First-principles data

## hcp Ga
PET-OMAD-S (machine-learned potential) results
atomic volume: 17.8 Å^3/atom
observed: Ga (Cmcm): volume 18.68 Å³/atom (257 K, diffraction)

## Ba4SeTe3 [Cmmm], at the lattice parameters of Pb4SeTe3
DFT-LDA results
calculated minimum direct band gap: 0.852 eV

## Ba2HfOS3 [Immm]
r2SCAN meta-GGA results
electron effective mass: 0.61 m_0

## SrCuPtSn2 [I-4m2]
DFT (PBEsol) results
ρ0λ along c: 13.87 10⁻¹⁶ Ω m²